Computed values

According to PBE+D3, Mo2S3 [P2_1/m] has a computed bandgap of 0.0 eV.
Experiment gives Si3N4 (Fd-3m) a band gap of 4.8 eV (cubic spinel, powder, soft X-ray absorption and emission spectroscopy). At the CAM-B3LYP level, gamma-Si3N4 (r²SCAN-relaxed geometry) shows a computed bandgap of 8.0 eV.
Measurements on BiMnO3 (C2/c) find a = 9.569, b = 5.602, c = 9.879 Å (single crystal, 4.8 K, single-crystal X-ray diffraction, on the paper's own axes). According to vdW-DF-cx, monoclinic BiMnO3 [C2/c] has a lattice parameter a of 9.510 Å, a b-axis length of 5.507 Å, a c lattice constant of 9.644 Å and an interaxial angle β of 108.58 °.
When CsDyZnTe3 (Cmcm) is measured, the band gap is 2.12 eV (orthorhombic, approximate). At the HSEsol level, CsDyZnTe3 [Cmcm] (remark: 4f levels left out) shows a computed bandgap of 2.0 eV.